Calculations on ordered InAs0.2Sb0.8 (space group R3m) with PET-OMat-S (machine-learned potential) yield a mean atomic volume of 35.2 A^3/atom.

With vdW-DF-cx, we obtain for C6H8O4 (space group P1) a computed electronic band gap of 3.09 eV.

Calculations on Ca2ZnNSb (space group P21/m) (+1% biaxial strain in the (100) plane, other dimensions held) with SCAN0 yield a computed electronic band gap of 1.75 eV.

Calculations on Cs2Rb2NiPdSe4 (space group Pmm2) with r2SCAN+rVV10 yield a computed minimum direct band gap of 1.101 eV.

Calculations on MnP-type IrSi (uniaxial strain ∥ [010]: +1.5%) with r²SCAN yield a mean atomic volume of 14.3 A^3/atom. In experiments on unstrained IrSi (Pnma), the volume is 13.99 Å³/atom (diffraction).

With GGA-PBEsol, we obtain for UPTe (space group P4/nmm) (remark: without LO-TO splitting) a highest Γ-point phonon frequency of 305 cm^-1.

With GGA-PBEsol, we obtain for ordered GeS0.25Te0.75 (space group R3m) a polycrystalline shear modulus in the Voigt-Reuss-Hill approximation of 29.70 GPa, a polycrystalline Young's modulus (Hill) of 73.17 GPa, an elastic modulus C11 of 93.95 GPa, an elastic modulus C12 of 22.29 GPa, an elastic modulus C13 of 33.23 GPa and an elastic modulus C33 of 53.50 GPa.

With AK13, we obtain for CsCrTe2 (space group R3m) (remark: doubtful) a m_h* (harmonic average over directions) of 1.040 mₑ.

With DD-r2SCANH, we obtain for C4H12Si (space group Pnma) a computed electronic band gap of 9.56 eV.

With optB88-vdW, we obtain for CS2 (space group P42/mnm) (remark: doubtful) a m_h* (harmonic average over directions) of 1.089 mₑ.

Calculations on B3AlSb3As (space group Pmm2) with PET-OMat-S (machine-learned potential) yield an enthalpy of formation of 0.28 eV/atom.

With r²SCAN, we obtain for AgGaTe2 (space group Amm2) (-0.8% uniaxial strain along [010]) a maximum distance from Ga to its first-shell neighbors of 2.881 Å and a strain averaged over the two transverse directions of 0.305 %.

With vdW-DF, we obtain for Y3PtLi2 (space group P-3m1) an enthalpy of formation of -0.44 eV/atom.

With GAM, we obtain for NiPdIn2 (space group Pmm2) ((001)-plane biaxial strain: +1%, cell clamped out of plane) a N(E) within ~0.4 eV of E_F of 0.455 states/eV per atom, a strain-induced change in total energy of 2.334 meV per atom and an average in-plane stress (σ_xx + σ_yy)/2 (tensile > 0) of 2.357 GPa.

With r²SCAN, we obtain for Hf6ZrTiP2 (space group P4/mmm) an enthalpy of formation of -0.25 eV/atom.

With r²SCAN, we obtain for Y3InAlN5 (space group R3m) (cell parameters taken from Sc3InAlN5) an effective mass of electrons of 0.39 mₑ.

Calculations on Mg6Ni2Ag (space group P-3m1) with optB86b-vdW (remark: doubtful: it includes the strain energy of another functional's geometry) yield an enthalpy of formation of -0.08 eV/atom.

With AM05, we obtain for SrTe3 (space group P-421m) (remark: doubtful: this method may have relaxed the cell to another structure than the given one) an incompressibility of 28 GPa.

With r²SCAN, we obtain for LaFeSi3 (space group I4mm) (uniaxial strain ∥ [110]: -4.5%) a N(E) within ~0.2 eV of E_F of 0.435 states/eV per atom and a σ (uniaxial, tension positive) of -9.466 GPa.

Calculations on Heusler VFe2Al (-1% biaxial strain parallel to (001)) with r²SCAN yield a wavenumber of the lowest-lying optical phonon at the Brillouin zone centre (negative if imaginary) of 257.2 cm^-1.

With revTPSS, we obtain for TaIr2 (space group Fd-3m) a N(E) within ~0.2 eV of E_F of 1.180 states/eV per atom.

With GGA-PBEsol, we obtain for Fe4CoNi15 (space group P4/mmm) (uniaxial strain ∥ [110]: -3%) a max. atomic spin moment m_s of 2.845 μB and a σ (uniaxial, tension positive) of -10.77 GPa.

With r2SCAN+D4, we obtain for Cs2US4 (space group I4/mmm) a mean atomic volume of 33.4 A^3/atom.

With DD-r2SCANH, we obtain for α-tetrathiafulvalene (C6H4S4) (under 6 GPa pressure) a computed minimum direct band gap of 2.059 eV.